{"compound": "Hf5Zr2N7", "space_group": "I4/mmm", "system": "C substituting for N (site 2 of 4), 14.3% C", "method": "vdW-DF2", "density of states within about 0.4 eV of the Fermi level [states/eV per atom]": 0.314}
{"compound": "Cd2Hg2Zn4SeS7", "space_group": "Pm", "method": "PET-OMAD-S (machine-learned potential)", "bulk modulus [GPa]": 64}
{"compound": "Mg₃InAlN₄ (magnesium indium aluminum nitride)", "space_group": "Cc, no. 9", "system": "neutral V(N) defect (next to 1 Al, 1 In and 4 Mg), 36-atom host supercell, chemical potentials taken from the elemental phases", "method": "BEEF-vdW", "remark": "doubtful: it includes the strain energy of another functional's geometry", "formation energy [eV]": 2.15}
{"compound": "fluorite ceric oxide", "method": "SevenNet-l3i5+D3(BJ) (machine-learned potential)", "volume [Å³/atom]": 13.4, "measured": "volume = 13.19 Å³/atom (295 K, diffraction)"}
{"compound": "Zr₂TiN (zirconium titanium nitride)", "space_group": "Immm, no. 71", "system": "(100) surface plane, 4.9 Å thick layer", "method": "LDA", "density of states within about 0.2 eV of the Fermi level [states/eV per atom]": 0.958}
{"compound": "HfNb₃C₄ (hafnium niobium carbide)", "space_group": "Cmmm, no. 65", "system": "Ta(Nb) defect (site 1 of 2), 1 of 12 replaced", "method": "HSE06", "density of states within about 0.4 eV of the Fermi level [states/eV per atom]": 0.269}
{"compound": "NiSnBi", "space_group": "R-3m", "system": "(11-20) surface, 8.5 Å film", "method": "BEEF-vdW", "remark": "doubtful: it includes the strain energy of another functional's geometry", "surface energy [J/m2]": 0.65}
{"compound": "MgYRh intermetallic", "space_group": "Pnma, no. 62", "system": "(010) surface plane, 8.1 Å thick layer", "method": "GGA-PBEsol", "surface energy [J/m2]": 1.30}